{"formula": "Cd3F2Br3Cl", "sg": "Fmm2, no. 42", "xc": "PBEsol", "formation energy [eV/atom]": -1.3}
{"formula": "WSiGe", "sg": "Pmmn, no. 59", "case": "(010) surface, 4.0 Å film", "xc": "PBEsol", "computed E_g [eV]": 0.0}
{"formula": "rhombohedral Sb", "case": "neutral interstitial C (C_i), 32-atom cell, from the pure elements", "xc": "PBEsol", "E_form [eV]": 3.7}
{"formula": "In3GaO6", "sg": "Cm, no. 8", "xc": "PBE", "mean In–neighbor distance (4 nearest neighbors) [angstrom]": 2.126}
{"formula": "γ-Ni2SiO4", "xc": "PBE", "largest on-site spin moment [μ_B]": 1.576, "experimental value": "Ni2SiO4 (Pnma): ordered moment 2.03 μB (for Ni, 2 K, neutron powder diffraction)"}
{"formula": "SiGeO4", "sg": "P1", "xc": "PBEsol+D3", "remark": "doubtful: it includes the strain energy of another functional's geometry", "enthalpy of mixing ΔH_mix from the P1 end members SiO2 and GeO2 [meV/atom]": 9.157}
{"formula": "Mo4S3Se4Te", "sg": "Pm", "case": "neutral Se vacancy (site 1 of 4), 24-atom cell, from the pure elements", "xc": "LDA", "remark": "doubtful: it includes the strain energy of another functional's geometry", "E_form [eV]": 3.0}
{"formula": "TiZrHf6O16", "sg": "Amm2, no. 38", "xc": "r2SCAN", "remark": "doubtful", "electron band mass [mₑ]": 3.85}
{"formula": "Cu2Sb-type AlMnGe", "sg": "P4/nmm, no. 129", "case": "(100) surface, 5.8 Å film", "xc": "vdW-DF2", "vacuum work function [eV]": 4.5}
{"formula": "zinc-blende CuCl", "sg": "F-43m, no. 216", "case": "(110) surface, 9.4 Å film", "xc": "PBEsol", "conduction band minimum below the vacuum level [eV]": 4.1}
{"formula": "TiZr3N2", "sg": "Amm2, no. 38", "xc": "RPBE", "average DOS within approximately ±0.4 eV of the Fermi level [states/eV per atom]": 0.534}
{"formula": "β-Si3N4", "case": "(0001) surface, 4.4 Å film", "xc": "LDA", "ionisation energy [eV]": 6.1}